Q: What does OFR2 give for tetragonal PdNi3Ba2P8 [P-4m2, tetragonal] (remark: doubtful: it includes the strain energy of another functional's geometry)?
A: The ΔHf is -0.72 eV/atom.

Task: estimate the HSE06 result for PtNi3Al6 [P3m1] (remark: doubtful: it includes the strain energy of another functional's geometry).
Answer: ΔHf -0.79 eV/atom

Task: estimate the r²SCAN+rVV10 result for MnPt5 [C2/m] (remark: not the ground state).
Answer: ΔHf -0.31 eV/atom

Q: What does MACE-MPA-0 (machine-learned potential) give for LaAuCu2 [R3m]?
A: The ΔHf is -0.37 eV/atom.

Q: What does SCAN give for a sheet of MgSb2F8 [C2/m] (1 layer) (remark: doubtful: it includes the strain energy of another functional's geometry)?
A: The ΔHf is -2.80 eV/atom.

Task: estimate the HSE06 result for La2YIn3S6 [C2/m].
Answer: ΔHf -1.55 eV/atom

Task: estimate the PBEsol result for monoclinic Sr4PSbI2 [P2/m, monoclinic].
Answer: ΔHf -1.45 eV/atom

Q: What does PBEsol give for orthorhombic Na2Ba2SeSF2 [Imma, orthorhombic]?
A: The ΔHf is -2.37 eV/atom.

Task: estimate the PBEsol result for B2 IrSc [Pm-3m, cubic].
Answer: ΔHf -0.99 eV/atom
Measurements on it find a formation enthalpy of -179.4 kJ/mol, or -0.9297 eV/atom (powder, direct synthesis calorimetry).

Task: estimate the LDA result for orthorhombic Pd6TiHf2Zr3 [Cmmm, orthorhombic] (remark: doubtful: it includes the strain energy of another functional's geometry).
Answer: ΔHf -0.60 eV/atom

Q: What does r2SCAN give for cubic FeSeS [P2_13, cubic]?
A: The ΔHf is -0.38 eV/atom.

Q: What does PBEsol give for cubic Sn4Fe4Ru3OsZr4 [P-43m, cubic]?
A: The ΔHf is -0.39 eV/atom.

Q: What does PBEsol give for Sr8ZnAg [Cmmm]?
A: The ΔHf is -0.07 eV/atom.

Task: estimate the LDA result for trigonal Nb4Ba5O15 [P-3m1, trigonal] (remark: doubtful: it includes the strain energy of another functional's geometry).
Answer: ΔHf -3.30 eV/atom

Task: estimate the PBEsol result for monoclinic Ac2Li6AsP3 [Cm, monoclinic].
Answer: ΔHf -0.99 eV/atom

Task: estimate the rVV10 result for monoclinic SnW2S5Te [Cm, monoclinic].
Answer: ΔHf -0.46 eV/atom